First-principles data

crystal  space group  system  functional  remark  result  experimental value
CdI2-type magnesium iodide  -  -  PET-OMat-S+D3(BJ) (machine-learned potential)  -  shear modulus (VRH average) 11.41 GPa; Hill Young's modulus EH 28.25 GPa; c11 51.55 GPa; c12 12.32 GPa; c13 5.26 GPa; c33 24.94 GPa  -
MnNiC₂O₆  R3̄, #148  -  GGA-PBEsol  -  shear modulus (VRH average) 56.79 GPa; Hill Young's modulus EH 148.1 GPa; c11 253.3 GPa; c12 102.0 GPa; c13 81.88 GPa; c33 146.2 GPa  -
potassium thallium chloride KTlCl₂  P3̄m1, #164  -  MACE-MPA-0 (machine-learned potential)  -  shear modulus (VRH average) 7.57 GPa; Hill Young's modulus EH 19.64 GPa; c11 22.49 GPa; c12 11.40 GPa; c13 11.16 GPa; c33 36.09 GPa  -
K8SeO3  Pm-3m  -  MACE-MPA-0+D3(BJ) (machine-learned potential)  -  shear modulus (VRH average) 7.34 GPa; Hill Young's modulus EH 20.16 GPa; c11 53.04 GPa; c12 13.49 GPa; c44 3.21 GPa; isotropic Poisson ratio (VRH) 0.374  -
sodium silver chromium fluoride NaAgCr₂F₈  Immm, #71  -  PET-OMat-S (machine-learned potential)  -  shear modulus (VRH average) 20.45 GPa; Hill Young's modulus EH 53.57 GPa  -
MgCu3O4  P3m1  -  SevenNet-0 (machine-learned potential)  -  shear modulus (VRH average) 17.91 GPa; Hill Young's modulus EH 51.10 GPa; c11 155.7 GPa; c12 121.9 GPa; c13 96.11 GPa; c33 124.1 GPa  -
lead germanide PbGe₁₅  P3m1, #156  -  PET-OMat-S (machine-learned potential)  -  shear modulus (VRH average) 33.86 GPa; Hill Young's modulus EH 82.94 GPa; c11 96.80 GPa; c12 28.55 GPa; c13 22.57 GPa; c33 111.4 GPa  -
Fe  Fm-3m  -  MACE-MPA-0 (machine-learned potential)  -  shear modulus (VRH average) 75.63 GPa; Hill Young's modulus EH 162.5 GPa; c11 113.9 GPa; c12 38.39 GPa; c44 120.0 GPa; isotropic Poisson ratio (VRH) 0.074  Fe (Im-3m): Young's modulus 210 GPa (99% Fe); Fe (bcc, Im-3m): shear modulus 81.6 GPa; Fe (phase not stated): Poisson's ratio 0.285 (80 K)
4H-carbon  -  -  SCC-DFTB (tight binding)  -  shear modulus (VRH average) 567.9 GPa; Hill Young's modulus EH 1256 GPa; c11 1329 GPa; c12 176.9 GPa; c13 83.27 GPa  C (diamond, Fd-3m): shear modulus 535.7 GPa (isotropic polycrystal average), Young's modulus 1000 GPa (298 K)
wurtzite aluminum arsenide  P6₃mc, #186  -  GFN1-xTB (tight binding)  -  shear modulus (VRH average) 27.43 GPa; Hill Young's modulus EH 72.45 GPa; c11 106.1 GPa; c12 54.32 GPa; c13 37.65 GPa; c33 134.2 GPa  AlAs (F-43m): shear modulus 42.4 GPa, Young's modulus 116 GPa
CSi₅  P3m1, #156  -  GFN1-xTB (tight binding)  -  shear modulus (VRH average) 44.06 GPa; Hill Young's modulus EH 114.0 GPa; c11 136.8 GPa; c12 69.92 GPa; c13 51.48 GPa; c33 215.4 GPa  -
HfSSe  C2/m, #12  -  PBE+D3(BJ)  -  shear modulus (VRH average) 26.64 GPa; Hill Young's modulus EH 64.45 GPa  -
diamond-cubic germanium  Fd3̄m, #227  -  GGA-PBEsol  -  shear modulus (VRH average) 47.57 GPa; Hill Young's modulus EH 115.5 GPa; c11 114.2 GPa; c12 43.87 GPa; c44 58.21 GPa; isotropic Poisson ratio (VRH) 0.214  shear modulus 52 GPa (300 K, sqrt(C44(C11-C12)/2) from single-crystal constants), Young's modulus 130 GPa, C11 129 GPa (cubic, single crystal, 298 K), C12 49.4 GPa (298 K), C44 66.7 GPa (300 K), Poisson's ratio 0.278 (diamond cubic, 125 to 375 K)
In₂PAs  P4̄m2, #115  -  MACE-MPA-0 (machine-learned potential)  -  shear modulus (VRH average) 24.39 GPa; Hill Young's modulus EH 64.56 GPa; c11 100.3 GPa; c12 32.14 GPa; c13 50.90 GPa; c33 79.93 GPa  -
MgCdGe₂O₆  R3, #146  -  PET-MAD-S 1.6 (machine-learned potential)  -  shear modulus (VRH average) 81.00 GPa; Hill Young's modulus EH 210.3 GPa; c11 354.5 GPa; c12 150.6 GPa; c13 84.74 GPa; c33 253.6 GPa  -
Ba₂SbTaO₆  P4/mmm, #123  -  MACE-MPA-0 (machine-learned potential)  -  shear modulus (VRH average) 54.37 GPa; Hill Young's modulus EH 140.2 GPa; c11 220.2 GPa; c12 62.06 GPa; c13 67.96 GPa; c33 167.4 GPa  -
YLuSi₂O₇  C2, #5  -  MACE-MPA-0 (machine-learned potential)  -  shear modulus (VRH average) 63.67 GPa; Hill Young's modulus EH 166.1 GPa; isotropic Poisson ratio (VRH) 0.305; aggregate compressional wave velocity VP 6.737 km/s; transverse sound velocity vt of the polycrystalline aggregate 3.571 km/s; Debye temperature from elastic constants 504.5 K  -
α-Sn  Fd-3m  -  PET-OMat-S (machine-learned potential)  -  shear modulus (VRH average) 17.57 GPa; Hill Young's modulus EH 44.93 GPa; c11 48.68 GPa; c12 26.44 GPa; c44 23.87 GPa; isotropic Poisson ratio (VRH) 0.279  C11 69.1 GPa (α (diamond cubic)), C12 29.3 GPa (gray tin), C44 36.2 GPa (inelastic neutron scattering); Sn (I41/amd): shear modulus 20 GPa, Young's modulus 53.94 GPa (polycrystal, 298 K), Poisson's ratio 0.33 (293 K, annealed)
BiCu₂PS₂  I4/mmm, #139  -  MACE-MPA-0 (machine-learned potential)  -  shear modulus (VRH average) 13.27 GPa; Hill Young's modulus EH 36.50 GPa; c11 93.22 GPa; c12 34.78 GPa; c13 21.16 GPa; c33 98.05 GPa  -
Cd3HgTe2Se2  Pm  -  Stillinger-Weber (force field)  -  shear modulus (VRH average) 22.29 GPa; Hill Young's modulus EH 57.78 GPa  -
InGa₂B₂As₅  I4̄m2, #119  -  GGA-PBEsol  -  shear modulus (VRH average) 50.72 GPa; Hill Young's modulus EH 126.8 GPa; c11 158.1 GPa; c12 30.31 GPa; c13 57.96 GPa  -
wurtzite HgSe  P63mc  on the lattice of CdSe  MACE-MPA-0+D3(BJ) (machine-learned potential)  -  shear modulus (VRH average) 7.60 GPa; Hill Young's modulus EH 21.72 GPa; c11 59.44 GPa; c12 49.23 GPa; c13 40.08 GPa; c33 79.69 GPa  unstrained HgSe (F-43m): shear modulus 14.8 GPa (isotropic average of measured elastic constants)
In₄SbAs₃  P4̄3m, #215  -  GGA-PBEsol  doubtful  shear modulus (VRH average) 16.51 GPa; Hill Young's modulus EH 44.75 GPa; c11 67.93 GPa; c12 43.19 GPa; c44 20.04 GPa; isotropic Poisson ratio (VRH) 0.355  -
molybdenum nickel silicide MoNiSi₄  R3̄m, #166  -  MACE-MPA-0 (machine-learned potential)  doubtful: it relaxed to a cell whose proportions differ from the given one's by over 8%  shear modulus (VRH average) 67.78 GPa; Hill Young's modulus EH 177.2 GPa; c11 203.3 GPa; c12 134.7 GPa; c13 97.36 GPa; c33 327.3 GPa  -
body-centered cubic gold  -  -  EAM (force field)  -  shear modulus (VRH average) 16.31 GPa; Hill Young's modulus EH 47.39 GPa; E − E_fcc 20.55 meV per atom; isotropic Poisson ratio (VRH) 0.453  Au (Fm-3m): Young's modulus 78 GPa (293 K); Au (fcc, Fm-3m): shear modulus 27 GPa, Poisson's ratio 0.42
PtAgCu4  Cm  -  EAM (force field)  -  shear modulus (VRH average) 28.42 GPa; Hill Young's modulus EH 77.70 GPa; isotropic Poisson ratio (VRH) 0.367; aggregate compressional wave velocity VP 3.382 km/s; transverse sound velocity vt of the polycrystalline aggregate 1.550 km/s; Debye temperature from elastic constants 221.0 K  -
PbSe  Fm-3m  on the lattice of PbS  optB88-vdW  -  shear modulus (VRH average) 33.65 GPa; Hill Young's modulus EH 88.06 GPa; c11 193.8 GPa; c12 18.10 GPa; c44 15.37 GPa  unstrained PbSe (Fm-3m): shear modulus 26.2 GPa (isotropic average of measured elastic constants), Young's modulus 65.2 GPa (300 K, from measured sound speeds, ultrasonic pulse-echo); unstrained PbSe (cubic, Fm-3m): C11 117.8 GPa (single crystal, 298 K); unstrained PbSe (rock salt, Fm-3m): C12 19.3 GPa (298 K), C44 16.42 GPa (195.8 K)
GeSb2Se4  R3m  -  rVV10  -  shear modulus (VRH average) 22.70 GPa; Hill Young's modulus EH 57.03 GPa; c11 84.37 GPa; c12 25.94 GPa; c13 25.12 GPa; c33 45.50 GPa  -
hafnium zirconium niobium oxide Hf₂ZrNbO₈  R3m, #160  -  SevenNet-0 (machine-learned potential)  -  shear modulus (VRH average) 96.67 GPa; Hill Young's modulus EH 255.1 GPa; c11 354.6 GPa; c12 154.0 GPa; c13 193.3 GPa; c33 326.8 GPa  -
NbSiC2  P3m1  -  PET-OMat-S (machine-learned potential)  -  shear modulus (VRH average) 75.61 GPa; Hill Young's modulus EH 199.6 GPa; c11 332.7 GPa; c12 126.0 GPa; c13 86.68 GPa; c33 396.9 GPa  -
Mg₂SSe  P3m1, #156  -  DFT-LDA  -  shear modulus (VRH average) 15.66 GPa; Hill Young's modulus EH 42.84 GPa; c11 78.93 GPa; c12 47.48 GPa; c13 41.75 GPa  -
hafnium platinum sulfide HfPtS₄  P3m1, #156  -  PET-OMat-S+D3(BJ) (machine-learned potential)  -  shear modulus (VRH average) 27.54 GPa; Hill Young's modulus EH 68.55 GPa; c11 156.2 GPa; c12 42.93 GPa; c13 13.91 GPa; c33 41.10 GPa  -